First-principles data

ordered Sr0.5Ca0.5PtGa (P-3m1) / DFT-PBEsol / N(E) within ~0.2 eV of EF 0.576 states/eV per atom / intraband plasma frequency ωp (isotropic average) 5.319 eV / ωp (basal plane) 6.278 eV / ħω_p,c 2.458 eV / direction-averaged resistivity scaling figure of merit (ρ0λ) 12.84 10⁻¹⁶ Ω m² / ab-plane ρ × λ 9.470 10⁻¹⁶ Ω m²
PdSn2 (Fm-3m) / PET-OMat-S (machine-learned potential) / mean atomic volume 23.6 A^3/atom [experiment: PdSn2 (I41/acd): volume = 21.37 Å³/atom (diffraction)]
Hf3Zr3AuSn (R3) / N12 / N(E) within ~0.4 eV of EF 0.850 states/eV per atom / alloy formation enthalpy from the Pm-3 parent compounds Zr6AuSn and Hf6AuSn 3.541 meV per atom
RhPTe (P213) / LAK / orientationally averaged effective hole mass (harmonic average) 0.298 mₑ
Ca2VN3 (C2/c) / DFT (r2SCAN) / mean atomic volume 14.2 A^3/atom
MnBeZn2O4 (I-42m), [110] axis strained uniaxially by -1.6% / DFT (r2SCAN) / lowest optical phonon frequency at Γ (imaginary shown as negative) 141.0 1/cm
TaNbCu3Al3 (P4mm) / DFT-PBEsol / elastic stiffness coefficient c33 206.5 GPa / elastic stiffness coefficient c44 77.17 GPa / Poisson's ratio from the Hill-averaged bulk and shear moduli 0.297 / longitudinal sound velocity vl (polycrystalline) 5.539 km s⁻¹ / transverse acoustic velocity vT in polycrystalline form 2.978 km s⁻¹ / θD from elastic constants 406.1 K
Ag3Al (I4/mmm) / DFT-PBEsol / E_form -0.09 eV atom⁻¹
Mg2Sc2Ni (I4/mmm), -2% biaxial strain in the (001) plane / DFT (r2SCAN) / lattice parameter a 3.142 Å / lattice parameter c 20.23 Å / density 3.280 g/cm3 / average distance from each atom to its closest neighbor 2.878 Å / smallest first-neighbour distance of nickel 2.702 Å / maximum first-shell Ni–neighbour separation r_max 2.702 Å
Ge2BiSbSe5 (Cm), -0.5% uniaxial strain along [100] / GW (G₀W₀@HSE06) / calculated lowest direct bandgap 0.551 eV
LaSn2Ge2 (P-3m1), on the lattice of LaGa2Ge2 / optB88-vdW / N(E) within ~0.2 eV of EF 0.596 states/eV per atom
YInAl2N4 (I-4) / hybrid DFT (HSE06) / calculated lowest direct bandgap 3.368 eV
LaYCu2Ga6 (Amm2) / r2SCAN+SOC / mean atomic volume 18.3 A^3/atom
TaAl (P213) / DFT (r2SCAN) / mean atomic volume 17.1 A^3/atom
SrNiSeO6 (P312) / DFT-PBEsol / mean atomic volume 12.3 A^3/atom
RaPbWO6 (P312) / DFT-PBEsol / effective mass of electrons 0.43 mₑ